With HSE06, we obtain for W2N3Cl3 in Pm, #6 a calculated E_g (direct) of 1.963 eV.

With GW (G0W0@r2SCAN), we obtain for Li2Ba2BiSb in Imma, #74 (+1% biaxial strain parallel to (001)) a calculated E_g (direct) of 0.902 eV.

With r²SCAN, we obtain for Ag4ZrTe4 in I-42m a calculated E_g (direct) of 2.058 eV.

Calculations on ordered Mg0.5Cd0.5TlF3 in P4/mmm, #123 (pressurized to 12 GPa) with LDA yield a calculated E_g (direct) of 3.655 eV.

With HSE06@PBE, we obtain for a two-dimensional (2D) nanosheet of ordered In0.5Ga0.5S0.5Se0.5 a calculated E_g (direct) of 3.029 eV.

With DD-RSH-CAM, we obtain for Ba2AgLiTe2F2 in P-4m2, #115 a calculated E_g (direct) of 3.409 eV and a 50th-percentile optical transition energy of 6.310 eV.

With r²SCAN, we obtain for Pb3HgTe4 in R-3m, #166 a calculated E_g (direct) of 0.837 eV.

Calculations on Mg2Pb4I11Br in Pm with DD-r2SCANH+SOC yield a calculated E_g (direct) of 2.724 eV.

Calculations on C8H18N2Te4 in C2/m, #12 (pressurized to 1 GPa) with DD-RSH-CAM yield a calculated E_g (direct) of 1.741 eV.

With r²SCAN, we obtain for SbSeO in I4/mmm (on the lattice of BiSeO) (remark: doubtful: the gap is so narrow that the bands may be crossed or inverted) a calculated E_g (direct) of 0.300 eV.

With HSE06, we obtain for CsK2Cu3C6 in C2/m, #12 a calculated E_g (direct) of 3.241 eV and a harmonic mean of the directional hole effective masses of 1.028 m₀.

Calculations on ordered SnSe0.5Te0.5 in Pmn21, #31 (+1.6% strain applied along the [100] axis) with TASK yield a calculated E_g (direct) of 1.349 eV.

Calculations on ordered In0.875Ga0.125Se0.5S0.5 in P3m1, #156 with HSE06+D3 yield a calculated E_g (direct) of 1.458 eV.

With B1WC, we obtain for AgTlBr2Cl2 in Cm, #8 a calculated E_g (direct) of 2.021 eV.

With HSE06, we obtain for NaGeBiTe3 in P3m1, #156 (-1% strain applied along the [0001] axis) a calculated E_g (direct) of 1.544 eV, a harmonic mean of the directional hole effective masses of 0.446 m₀, a strain energy of 0.393 meV per atom and a longitudinal stress in uniaxial tension (+) or compression (−) of -0.385 GPa.

With HSE06+D3, we obtain for YAlCl6 in C2, #5 (+1% biaxial strain parallel to (001)) a calculated E_g (direct) of 5.960 eV, a strain energy of 0.820 meV per atom and an average in-plane normal stress (+ tensile, − compressive) of 0.617 GPa.

Calculations on TlRbLa2O4 in P-6m2, #187 with DSH yield a calculated E_g (direct) of 3.714 eV.

With HSE06+D3, we obtain for Al6Te2Se3S in P3m1, #156 (-2% biaxial strain parallel to (0001)) a calculated E_g (direct) of 2.227 eV, a harmonic mean of the directional hole effective masses of 0.305 m₀, a strain energy of 7.760 meV per atom and an average in-plane normal stress (+ tensile, − compressive) of -2.368 GPa.

With HSE06, we obtain for Ba4AsI5 in Immm a calculated E_g (direct) of 2.179 eV.

Calculations on KBi2NbS6 in C2/m, #12 with HSE06 yield a calculated E_g (direct) of 1.342 eV.

With r²SCAN, we obtain for BeSe (beryllium selenide) in P63/mmc, #194 a calculated E_g (direct) of 3.005 eV. As measured, BeSe (zincblende, F-43m) has a smallest direct gap of 5.5 eV (direct gap at zone centre).

With PBEsol, we obtain for CdGa4As4Se in R3m, #160 (+3% strain applied along the [11-20] axis) (remark: doubtful: the gap is so narrow that the bands may be crossed or inverted) a calculated E_g (direct) of 0.107 eV.

With PBEsol, we obtain for Rb2K2AgAuP2 in Pm, #6 (-1.5% biaxial strain parallel to (010)) a calculated E_g (direct) of 0.955 eV.

With HSE03, we obtain for C10H7F2N3O in P-1 (at 1.5 GPa) a calculated E_g (direct) of 3.955 eV.

With PBEsol, we obtain for La3Cu3Sb4 in I-43d, #220 a calculated E_g (direct) of 0.308 eV.

With HSE06, we obtain for InGa2Al4N7 in R3m, #160 a calculated E_g (direct) of 2.494 eV.

With HSE06, we obtain for Li3NbO4 in I4/mmm a calculated E_g (direct) of 2.714 eV.

With r2SCAN0, we obtain for 2H-molybdenum(IV) telluride (shear strain of +4.5% between the [1-100] and [0001] directions) a calculated E_g (direct) of 2.210 eV. In the lab, MoTe2 (P63/mmc) shows a smallest direct gap of 1.06 eV (roughly, as the A exciton's energy, at an unstated temperature, by spectroscopic ellipsometry, on exfoliated multilayer flakes).

Calculations on MoH3F3 in R3m, #160 (pressurized to 4 GPa) with r2SCAN+rVV10 yield a calculated E_g (direct) of 3.498 eV.

With HSE06, we obtain for KZnF3 (potassium zinc trifluoride) in Pm-3m, #221 (at the lattice parameters of KPdF3) a calculated E_g (direct) of 6.909 eV.

With B1WC, we obtain for Cs2PbTe2 in Ibam, #72 (+2.4% biaxial strain parallel to (001)) a calculated E_g (direct) of 2.289 eV.

With HSE06, we obtain for CaTiSeO6 in P312 a calculated E_g (direct) of 4.100 eV.